Compound	Space group	Theory	Mean atomic volume [Å³ per atom]	expt.
TlSnAs2	R-3m	DFT (r2SCAN)	24	-
rhombohedral C1 Hf6 I12	R3̄	DFT (r2SCAN)	34	-
rhombohedral Ga1 Ge3 Ir4	R3	r2SCAN+rVV10	14	-
orthorhombic B1 Gd3 Si3	Imm2	DFT (r2SCAN)	19	-
hexagonal Al3 Ni2 Tb1	P6/mmm	DFT (r2SCAN)	16	-
monoclinic As1 Cu1 Se1 Te1	P2₁/m	r2SCAN+rVV10	25	-
hexagonal C3 Mo2 Nb2 Si1	P6₃/mmc	DFT (r2SCAN)	12	-
monoclinic Ba1 Mg2 P4 Sr1 Zn2	P2₁/m	r2SCAN+rVV10	22	-
rosiaite-type CaSb₂O₆	-	DFT (r2SCAN)	13	volume 13.27 Å³/atom (294 K, diffraction)
monoclinic Ge4 Ir3 Pt1	Pm	DFT (r2SCAN)	16	-
tetragonal Be1 Ge1 N2	P4̄m2	DFT (r2SCAN)	9	-
tetragonal ZnF₂	-	DFT (r2SCAN)	12	volume 11.56 Å³/atom (diffraction)
Ru2SeS3	R-3	DFT (r2SCAN)	16	-
trigonal Al3 C7 Hf4 Si1	P3m1	DFT (r2SCAN)	12	-
rhombohedral C2 Cl2 Zr3	R3̄m	DFT (r2SCAN)	17	-
cubic B6 Mg3 Ni20	Fm3̄m	DFT (r2SCAN)	10	volume 10.18 Å³/atom (diffraction)